DFT results

zincblende gallium antimonide, +1% uniaxial strain along [111] by DFT-PBEsol → energy relative to the unstrained cell 0.768 meV/atom, uniaxial stress, positive in tension 0.895 GPa
NiFe in Pm-3m by EAM (force field) → energy relative to the P4/mmm structure 57.76 meV/atom
ZnGeBr5Cl, 2D slab by LAK (remark: doubtful) → ionization potential 7.39 eV
FeZnSSe in Cm by DFT-PBE → volume 21.0 Å³ per atom
BN (boron nitride) in Fmm2, -2% uniaxial strain along [010] by r2SCAN+rVV10 → computed smallest direct gap 5.174 eV [experiment: BN (hexagonal (layered), P63/mmc): smallest direct gap = 6.42 eV (film, 300 K, photocurrent excitation spectroscopy)]
NaCl-type zinc sulfide by DFT-PBEsol → bulk modulus 100 GPa [experiment: bulk modulus = 103.6 GPa (6-coordinate, high-pressure phase)]
MgGe2PbO5 in P3m1 by rVV10 → energy of formation -1.27 eV per atom
Sr2ScS3F in I4mm, at 3 GPa by SevenNet-0 (machine-learned potential) → volume 23.4 Å³ per atom